DFT results

Q: What does r2SCAN meta-GGA give for trigonal Fe$_5$Co$_4$Si$_3$ (P3m1)?
A: The calculated energy gap is 0.00 eV.

Q: What does DFT-LDA give for MgCuAl (Pnma)?
A: The average volume per atom is 15.4 Å³/atom.

Task: estimate the r2SCAN meta-GGA result for trigonal CsYHg$_2$Cd$_2$ (P-3m1).
Answer: total magnetic moment per atom 0.00 Bohr magnetons per atom

Q: What does HSE06 hybrid DFT give for LiYMgSb2 (P3m1)?
A: The calculated smallest valence-to-conduction band separation at the same k-point is 1.87 eV.

Q: What does r2SCAN meta-GGA give for monoclinic cesium tetrafluoroarsenate(III) (Cc)?
A: The average volume per atom is 20.0 Å³/atom.
In the lab, CsAsF4 (P21) shows a volume of 21.10 Å³/atom (diffraction).

Task: estimate the r2SCAN meta-GGA result for trigonal La$_2$C$_2$I (P3$_1$21).
Answer: ΔH$_f$ -0.86 eV atom⁻¹

Task: estimate the r2SCAN, of the electrons alone, at long wavelengths result for Ga5As2PS3 (Pmm2).
Answer: refractive index n 2.761 and linear birefringence 0.077

Q: What does anisotropic Eliashberg theory in PBEsol give for tetragonal BaRh$_2$P$_2$ (I4/mmm)?
A: The critical temperature within the anisotropic Migdal–Eliashberg formalism is 1.4 K.
Experiment gives BaRh2P2 (I4/mmm) a superconducting temperature of 1 K (by resistivity and heat capacity, on single crystals).

Task: estimate the r2SCAN+rVV10 result for tetragonal AcBiO$_2$Te (I4mm).
Answer: average volume per atom 22.1 Å³/atom

Task: estimate the HSE06 hybrid DFT result for Ga2Se3 (R3m).
Answer: calculated smallest valence-to-conduction band separation at the same k-point 1.97 eV
As measured, Ga2Se3 (α, sphalerite, F-43m) has a smallest direct gap of 2.1 eV.

Task: estimate the r2SCAN+rVV10 result for orthorhombic uranyl metavanadate (Pban).
Answer: total magnetic moment per atom 0.00 Bohr magnetons per atom

Q: What does optB86b-vdW give for tetragonal Ba$_4$Sb$_5$I$_2$ (I4/mmm)?
A: The ΔH$_f$ is -1.09 eV atom⁻¹.

Task: estimate the r2SCAN, of the electrons alone, at long wavelengths result for orthorhombic Rb$_2$PdTe$_2$ (Immm).
Answer: linear birefringence 1.254 and refractive index n 2.578

Task: estimate the PBEsol, an upper bound result for rhombohedral Pb$_2$DyTaO$_6$ (R3).
Answer: E$_{nonpolar}$ − E$_{polar}$ 7.9 meV/atom and polarisation reversal barrier 7.9 meV/atom

Task: estimate the HSE06 hybrid DFT result for triclinic K$_2$PdH$_8$F$_{12}$ (P-1).
Answer: calculated energy gap 3.99 eV

Task: estimate the r2SCAN+rVV10 result for monoclinic thallium selenite (C2).
Answer: electron density-of-states effective mass 5.81 mₑ, electron effective mass in the lightest direction 1.64 mₑ, heaviest principal electron mass 2.67 mₑ, splitting between the lowest and next conduction bands at the conduction band minimum 0.31 eV, DOS effective mass m$_d$* for holes 5.58 mₑ and hole effective mass in the lightest direction 1.12 mₑ

Q: What does HSE06, on the structure from r2SCAN, of the electrons alone, at long wavelengths give for monoclinic LuMgF$_5$ (C2/c)?
A: The refractive index from the HSE06 hybrid functional is 1.419 and the optical birefringence from the HSE06 hybrid functional is 0.011.

Task: estimate the DD-r2SCANH with spin-orbit coupling result for cubic RbBaIrH$_6$ (F-43m).
Answer: DD-r²SCANH E$_g$(min. direct) − E$_g$(fundamental) 0.16 eV

Task: estimate the a switching path (energies and Berry phases in r2SCAN) result for rhombohedral lithium hexafluoroaluminate (R3).
Answer: theoretical polarization switching field 41.0 MV/cm

Q: What does r2SCAN+rVV10 give for InSeCl (Pmn21)?
A: The calculated energy gap is 2.23 eV.

Task: estimate the a calculation of effective masses (r2SCAN on HSE06's structure, without spin-orbit coupling) result for tetragonal Ba$_4$SnS$_5$ (I4/mmm) (remark: or more).
Answer: heaviest principal electron mass 50 mₑ and maximum eigenvalue of the hole effective-mass tensor 50 mₑ

Q: What does r2SCAN+D4 give for triclinic CdAlCl$_4$ (P-1)?
A: The mass per unit volume is 2.83 g/cm³.

Q: What does phonons alone in r2SCAN, at 300 K give for Ir4BeAl3 (Im-3m)?
A: The electron mean free path λ at room temperature (r2SCAN) is 87.8 nm.

Q: What does r2SCAN meta-GGA give for Sr6N2Te3 (I4/mmm)?
A: The total magnetic moment per atom is 0.00 Bohr magnetons per atom.